Q: What does r2SCANh give for Zn26AlS27 [F-43m, #216]?
A: The calculated band gap Eg is 0.00 eV.

Task: estimate the HSE result for pyrochlore scandium pyrogermanate.
Answer: calculated band gap Eg 5.61 eV

Q: What does r²SCAN give for pyrite-type gold diantimonide?
A: The calculated band gap Eg is 0.00 eV.
Experimentally, it has a band gap of 0 eV (a metal, no gap).

Q: What does HSE give for TmAsO4 [I4_1/amd, #141] (remark: 4f levels left out)?
A: The calculated band gap Eg is 6.04 eV.

Task: estimate the r²SCAN result for Cs2HfF6 [P-3m1].
Answer: calculated band gap Eg 8.28 eV

Task: estimate the HSE result for BeZnGe2Sb4 [I-42m, #121].
Answer: calculated band gap Eg 0.00 eV

Task: estimate the HSE result for Ca2Ti2O5Cl2 [I4/mmm, #139].
Answer: calculated band gap Eg 3.69 eV

Q: What does HSE give for Cu2MgGeSe4 [I-4, #82]?
A: The calculated band gap Eg is 1.26 eV.

Task: estimate the HSE result for chalcopyrite silver gallium selenide [I-42d, #122].
Answer: calculated band gap Eg 1.43 eV
Experiment gives it a band gap of 1.8 eV (chalcopyrite, 298 K, direct).

Q: What does r²SCAN give for EuAuIn2 [Cmcm, #63]?
A: The calculated band gap Eg is 0.00 eV.

Task: estimate the r²SCAN result for ThCu4Au [F-43m].
Answer: calculated band gap Eg 0.00 eV

Q: What does HSE06+D3 give for CuGeAsSe [R3m, #160]?
A: The calculated band gap Eg is 0.00 eV.

Task: estimate the HSE result for CsK2PdF5 [P4/mbm, #127].
Answer: calculated band gap Eg 4.67 eV

Q: What does rev-vdW-DF2 give for TlSb [C2/m]?
A: The calculated band gap Eg is 0.00 eV.

Q: What does HSE give for FeV15Si8O56 [R3, #146]?
A: The calculated band gap Eg is 2.13 eV.

Q: What does r2SCANh give for Zn8Ge8MoTe7O48 [P312, #149]?
A: The calculated band gap Eg is 3.86 eV.

Task: estimate the an optimally tuned hybrid with spin-orbit coupling result for SrCu2GeSe4 [Ama2, #40].
Answer: calculated band gap Eg 2.09 eV

Q: What does HSE give for InAl3As4 [P-43m, #215]?
A: The calculated band gap Eg is 2.18 eV.

Task: estimate the r2SCAN+D4 result for SnAsTe3 [R3m].
Answer: calculated band gap Eg 0.00 eV

Q: What does r2SCAN+rVV10 give for Y5TeSe4 [R-3m, #166]?
A: The calculated band gap Eg is 0.00 eV.

Q: What does HSE give for Hf3GeO8 [I-42m, #121]?
A: The calculated band gap Eg is 6.38 eV.

Task: estimate the r²SCAN result for Co9GaB8C [Cmcm, #63] (non-spin-polarized).
Answer: calculated band gap Eg 0.00 eV

Q: What does DFT-LDA give for Ti3Ge [I-4, #82]?
A: The calculated band gap Eg is 0.00 eV.

Task: estimate the HSE result for SrLa4Si3O13 [P6_3, #173].
Answer: calculated band gap Eg 6.47 eV

Task: estimate the HSE result for BaSr3Zr4O12 [Pm, #6].
Answer: calculated band gap Eg 5.13 eV

Task: estimate the r2SCANh result for rock-salt MgS [Fm-3m].
Answer: calculated band gap Eg 4.06 eV

Task: estimate the HSE result for tetragonal lead titanate.
Answer: calculated band gap Eg 3.06 eV

Q: What does HSE give for chalcopyrite TlCuTe2?
A: The calculated band gap Eg is 0.00 eV.
In the lab, TlCuTe2 (phase not stated) shows a band gap of 0.9 eV.

Task: estimate the HSE result for RbDyZnTe3 [Cmcm, #63] (remark: 4f levels left out).
Answer: calculated band gap Eg 2.12 eV

Task: estimate the r2SCANh result for Mg32Si15Bi [Im-3m, #229].
Answer: calculated band gap Eg 0.00 eV

Q: What does HSE give for Cs2MgTe2 [Ibam, #72]?
A: The calculated band gap Eg is 3.02 eV.

Q: What does HSE give for KCaBr3 [Pnma]?
A: The calculated band gap Eg is 5.90 eV.